Calculated properties

Crystal & Space group & Case & Functional & Remark & Result & experiment \\
\hline
Sn3SiCGe3 & Amm2 & - & PBEsol & - & volume per atom 23 Å³/atom & - \\
RuPt$_2$RhAl$_2$ & P-4m2 & - & PBEsol & - & volume per atom 17 Å³/atom & - \\
TlKF2 & R-3m & - & SCAN+rVV10 & - & formation energy -2.4 eV/atom & - \\
PtRhIn$_2$ & P4/mmm & - & r2SCAN & - & ρ × λ parallel to the c axis 7.471 10⁻¹⁶ Ω m² & - \\
Al$_2$Sn$_4$O$_{11}$ & P-1 & - & HSE06+D3(BJ) & - & theoretical VBM–CBM gap 3.9 eV & - \\
Ti$_4$GaGe & P4/mmm & at the lattice parameters of V$_4$GaGe & r2SCAN & - & ρ × λ parallel to the c axis 15.49 10⁻¹⁶ Ω m² & - \\
TlFeB$_2$O$_6$ & R-3 & - & PBEsol & not the ground state & volume per atom 10 Å³/atom & - \\
Ca$_4$ClF$_3$At$_4$ & I-42m & - & r²SCAN+D3(BJ) & - & electron band mass 0.28 m₀ & - \\
Ca$_2$H$_2$O$_2$ClBr & P3m1 & - & r²SCAN+rVV10 & - & theoretical lowest direct band-gap energy E$_{dir}$ 4.966 eV & - \\
Al$_4$Te$_4$BrClI$_2$ & P1 & - & PBEsol+D3 & - & theoretical lowest direct band-gap energy E$_{dir}$ 1.834 eV & - \\
TiGeSi & Imm2 & - & HSE06 & - & theoretical VBM–CBM gap 0.0 eV & - \\
Y$_3$Tl$_3$ZrTe$_8$ & R-3m & - & r2SCAN & - & volume per atom 36 Å³/atom & - \\
Hg$_3$CdS$_2$Se$_2$ & Cmm2 & - & r2SCAN & - & volume per atom 28 Å³/atom & - \\
ZrVSe2Te2 & P2/m & - & rVV10 & without LO-TO splitting & highest-frequency Γ mode without LO–TO splitting 240 1/cm & - \\
BaLaIn$_2$ & P4/mmm & - & HSE06 & - & theoretical VBM–CBM gap 0.0 eV & - \\
Na$_2$PbHgCl$_6$ & R3 & - & vdW-DF2 & - & volume per atom 28 Å³/atom & - \\
HfScCu & P4/mmm & - & PET-OMat-S (machine-learned potential) & - & shear modulus (VRH average) 34.24 GPa; VRH Young's modulus 90.99 GPa; c$_{11}$ 122.9 GPa; c$_{12}$ 63.67 GPa; c$_{13}$ 76.00 GPa; c$_{33}$ 119.2 GPa & - \\
In$_3$P$_2$Sb & I-4m2 & at a pressure of 1 GPa & PBEsol & without LO-TO splitting & highest-frequency Γ mode without LO–TO splitting 305 1/cm & In3P2Sb (alloy, F-43m): highest zone-centre phonon 295 cm⁻¹ (film, room-temperature Raman scattering) \\
V$_4$Au & I4/m & at the lattice parameters of Ta$_4$Au & PBEsol & - & density of states within about 0.2 eV of the Fermi energy 1.321 states/eV per atom & - \\
CdZn$_3$Se$_3$Te & Pmm2 & +2.4% uniaxial deformation along [010] & r2SCAN & - & volume per atom 26 Å³/atom & - \\
Hf2TaN3 & C2/m & - & PBEsol & - & density of states within about 0.4 eV of the Fermi energy 0.329 states/eV per atom & - \\
Ta$_4$Au & I4/m & -1% biaxial strain parallel to (110) & r2SCAN & - & lattice parameter c 3.456 Å; mass per unit volume 17.27 g/cm^3; average nearest-neighbor distance ⟨d$_{NN}$⟩ 2.815 Å; shortest Au–neighbor distance in the first coordination shell 2.877 Å; first-shell Au bond distance (max.) 3.456 Å; ε$_{zz}$ (z normal to the (110) plane) 1.206 % & - \\
CdPbGe$_2$P$_4$ & I-4 & - & PET-OMAD-S (machine-learned potential) & - & volume per atom 24 Å³/atom & - \\
SnHfO3 & R3m & - & r2SCAN & - & lowest zone-center optical phonon frequency (negative if imaginary) 133.2 1/cm; average electronic part of the relative permittivity 5.208; zero-frequency electronic refractive index (directional average) 2.282; Δn (n$_e$ − n$_o$) -0.088 & - \\
Mo$_3$As & Pm-3n & - & HISS & doubtful & density of states within about 0.2 eV of the Fermi energy 0.402 states/eV per atom & - \\
LaMg$_2$Cu$_2$ & I4/mmm & - & MS2 & doubtful: it includes the strain energy of another functional's geometry & formation energy -0.1 eV/atom & - \\
Nb2Ru3Al & Cmmm & - & SevenNet-l3i5 (machine-learned potential) & doubtful: it relaxed to a cell whose proportions differ from the given one's by over 8% & shear modulus (VRH average) 47.41 GPa; VRH Young's modulus 133.4 GPa; Poisson's ratio (Voigt–Reuss–Hill average) 0.407; speed of sound (longitudinal, polycrystalline) 5.682 km s⁻¹; transverse wave speed c$_T$ in a polycrystalline solid 2.254 km s⁻¹; Θ$_D$ (elastic) 306.3 K & - \\
MgHg$_2$BeTe$_4$ & P-4m2 & - & HISS & - & volume per atom 31 Å³/atom & - \\
SiSSe & Ima2 & at a pressure of 6 GPa & HSE06+D3 & - & unit-cell parameter a 5.513 Å; length of lattice vector b 8.620 Å; lattice parameter c 5.351 Å; mass per unit volume 3.633 g/cm^3; average nearest-neighbor distance ⟨d$_{NN}$⟩ 2.156 Å; shortest S–neighbor distance in the first coordination shell 2.114 Å & SiSSe (phase not stated) at ambient pressure: density 2.67 g/cm³ (orthorhombic, shock-synthesised, X-ray density) \\
CdTi$_4$SnC$_2$ & P-6m2 & - & HSE06 & - & theoretical VBM–CBM gap 0.0 eV & - \\
hexagonal CdTe & - & - & r2SCAN & - & largest normal-mode wavenumber at the simulation cell's Brillouin-zone center 149.9 1/cm & - \\
Mo3Rh2Ni & P-6m2 & - & r2SCAN & without LO-TO splitting & highest-frequency Γ mode without LO–TO splitting 241 1/cm & - \\